Computed values

CuO (space group P4$_{2}$/mmc, #131); rSCAN; calculated energy gap 0.00 eV
GaSb, (110) film, about 9 Å thick; RPBE+D3; E$_{vac}$ − E$_{VBM}$ 4.47 eV
Si$_{2}$GeN$_{4}$ (space group Imma, #74); PBEsol (remark: doubtful); ΔE$_{mix}$ vs. Fd$\bar{3}$m Ge$_{3}$N$_{4}$ and Fd$\bar{3}$m Si$_{3}$N$_{4}$ 62.77 meV atom⁻¹
SnPtSe4 (space group P-3m1), Ga substituting for Sn, 1 in 4; rVV10; electronic density of states near the Fermi level (within about 0.4 eV) 0.223 states/eV per atom
InS (space group P$\bar{6}$m2, #187), neutral vacancy on the In sublattice (site 1 of 2), periodic cell with 32 atoms; PBE+D3(BJ); calculated widest band gap in the vicinity of the Fermi level 0.807 eV; calculated energy gap between occupied and unoccupied states 0.000 eV; vs experiment: undoped InS (orthorhombic, Pnnm): band gap = 1.9 eV
SnHfSe$_{2}$Te$_{2}$, nanosheet; PW91; work function φ 5.54 eV
scheelite-type VYO$_{4}$; PET-OMat-S (machine-learned potential); average volume per atom 12.2 Å3/atom; vs experiment: VYO4 (I41/amd): volume = 13.28 Å³/atom (diffraction)
VTaO$_{5}$ (space group P2$_{1}$/m, #11), nanosheet, 2-layer; PBE; E$_{vac}$ − E$_{VBM}$ 8.65 eV
Ta3WMo2 (space group Amm2); PBEsol; average volume per atom 16.4 Å3/atom
HfZrO$_{4}$ (space group I$\bar{4}$m2, #119), Ga on the Hf site, 1 of 5 replaced; PBE; a-axis lattice constant 4.011 Å; c-axis lattice parameter 10.62 Å; doped-site bond distance d$_{avg}$, averaged over the 6 nearest neighbours 2.034 Å; per-atom volume change ΔV/V$_{0}$ -1.359 %
FeB-type HfSi; PBEsol; electronic density of states near the Fermi level (within about 0.4 eV) 0.281 states/eV per atom
Au$_{2}$Pd$_{2}$PtNi$_{3}$ (space group Fmm2, #42); PBE; average volume per atom 14.6 Å3/atom
C, nanosheet; PBEsol; a-axis lattice constant 9.833 Å; thickness d from the bottommost to the topmost atom 0.000 Å
VTaSnS$_{6}$ (space group P312, #149), nanosheet, 1-layer; PBE+D3(BJ); cleavage energy E$_{cl}$ 0.46 J/m²
ZrSi2-type HfSi$_{2}$, (110)-oriented surface, film thickness 3.6 Å; PBE; work function φ 3.29 eV; vs experiment: HfSi2 (Cmcm): work function = 4.51 eV (298 K)
wurtzite MgTe, (11$\bar{2}$0)-oriented surface, film thickness 9.1 Å; PBE0@PBE; E$_{vac}$ − E$_{CBM}$ 2.61 eV
Al$_{12}$Mo$_{2}$NbTa (space group Pmmm, #47), W on the Mo site, 1 of 4 replaced; PBEsol (remark: doubtful: the cell isn't fully relaxed); energy of substitution 0.61 eV
TiTaCN (space group R3m), Se substituting for C, 1 in 7; r2SCAN; electronic density of states near the Fermi level (within about 0.4 eV) 0.377 states/eV per atom
AlGa$_{3}$In$_{2}$As$_{3}$P$_{3}$ (space group Cm, #8); MACE-MPA-0 (machine-learned potential); Hill shear modulus 33.07 GPa; Hill Young's modulus E$_{H}$ 85.54 GPa; highest zone-center phonon frequency of the computed cell 397.1 cm^-1; ΔE$_{mix}$ vs. Cm In$_{2}$Ga$_{3}$AlP$_{6}$ and Cm In$_{2}$Ga$_{3}$AlAs$_{6}$ 2.656 meV atom⁻¹; VRH Poisson's ratio 0.293; hardness (Vickers, empirical estimate) 4.993 GPa
NbTaYLaO$_{8}$ (space group C2, #5); LDA; D$_{calc}$ 7.037 g/cm³; mean nearest-neighbor separation 1.948 Å; a-axis lattice constant 7.014 Å; unit cell dimension b 11.00 Å; c-axis lattice parameter 5.041 Å; β angle of the conventional unit cell 130.2 deg
HfTi$_{2}$CN$_{2}$ (space group Immm, #71), (010)-oriented surface, film thickness 8.9 Å; LDA (remark: doubtful: it includes the strain energy of another functional's geometry); specific surface energy 1.74 J/m²
NiCo$_{3}$GeSi$_{3}$ (space group R3, #146); vdW-DF-cx; electronic density of states near the Fermi level (within about 0.4 eV) 0.352 states/eV per atom
scheelite-type BiAsO$_{4}$, (001)-oriented surface, film thickness 11.9 Å; HSE06@PBE; calculated energy gap 3.76 eV
InAl$_{2}$Sc$_{3}$N$_{6}$ (space group Pmm2, #25); PBEsol; directional harmonic mean hole mass ⟨1/m$_{h}$*⟩⁻¹ 0.458 m₀; Hill shear modulus 141.7 GPa; Hill Young's modulus E$_{H}$ 348.4 GPa; highest zone-center phonon frequency of the computed cell 713.3 cm^-1; ΔE$_{mix}$ vs. Pmm2 ScInN$_{2}$ and Pmm2 ScAlN$_{2}$ 31.90 meV atom⁻¹; VRH Poisson's ratio 0.230